DFT results

Crystal  Symmetry  System  Theory  Atomic volume [Å3/atom]  experiment
monoclinic B3Ca5FO9  Cm  2 GPa  CHGNet 0.3.0 (machine-learned potential)  12.7  B3Ca5FO9 (Cm) at ambient pressure: volume 12.59 Å³/atom (diffraction)
rhombohedral N3Nb2Ta  R32  -  optB88-vdW  11.0  -